HfTiO₄ [Pc, No. 7]; r²SCAN; computed lowest direct band-gap energy E_dir 3.348 eV
MgCdS10 [C2/m]; PBE+D3(BJ); volume 22.1 Å³/atom
CoNbF6 [P42/mcm]; PBE+U; cell length a 4.843 Å; lattice parameter c 8.536 Å
AuCuNiSn [F-43m, No. 216]; PET-OMat-S (machine-learned potential); lowest zone-center optical phonon frequency (negative if imaginary) 103.7 1/cm
HfZrVN₃ [P-3m1, No. 164], P-3m1 ordering, 33% unlike pairs; LDA; volume 10.4 Å³/atom
InGaSe₂, freestanding sheet, biaxial strain ε∥ = +2.25%; GGA-PBEsol; strain energy 7.175 meV per atom; avg. in-plane σ2D (tension > 0) 1.637 N/m
Ge₂SbAsTe₅ [P3m1, No. 156], biaxial ε∥ = +1.6%, (0001) plane; rev-vdW-DF2; computed lowest direct band-gap energy E_dir 0.281 eV
InBNAs [R3m, No. 160], at a pressure of 2 GPa; GGA-PBEsol; volume 14.4 Å³/atom
FeNi [R-3m]; LDA; density of states N(E) averaged over approximately EF ± 0.2 eV 1.168 states/eV per atom; mean magnitude of the group velocity on the Fermi surface 3.078 10⁵ m/s; spin polarisation near the Fermi level -22.20 %; maximum local spin moment 2.189 μ_B; vs expt.: Fe0.5Ni0.5 (alloy, Fm-3m): ordered moment 2.6 μB (for Fe, neutron diffraction and magnetometry)
Sr₂TiZrO₆ [P4/mmm, No. 123], at the lattice parameters of Ca₂TiZrO₆; r²SCAN+rVV10; CBM effective mass 0.62 m_0
zinc-blende GaAs [F-43m]; GGA-PBE; modulus of rigidity (Hill average) 40.59 GPa; VRH Young's modulus 99.65 GPa; C11 99.35 GPa; C12 41.70 GPa; C44 51.07 GPa; vs expt.: shear modulus 48.8 GPa (zincblende, isotropic polycrystal average), Young's modulus 116 GPa, C11 119 GPa (cubic, 298 K), C12 53.8 GPa (zinc blende, 300 K), C44 59.4 GPa (at room temperature, on a single crystal)
NbW₃Se₆Te₂ [Pm, No. 6]; PBE+D3(BJ) (remark: doubtful); density of states N(E) averaged over approximately EF ± 0.4 eV 0.281 states/eV per atom
HgZnSTe [P3m1, No. 156]; LDA; E_form -0.31 eV atom⁻¹
Ru3AgS3 [P63/m], on the lattice of Mo3AgS3; GGA-PBE; density of states N(E) averaged over approximately EF ± 0.4 eV 0.714 states/eV per atom
Hf₂TiSe₆ [P-3m1, No. 164], biaxial ε∥ = +0.8%, (11-20) plane; PBE+D3(BJ); lattice strain perpendicular to the (11-20) planes -0.219 %
Sr2HfZrN4 [C2/m]; HSE06@PBE; computed lowest direct band-gap energy E_dir 1.711 eV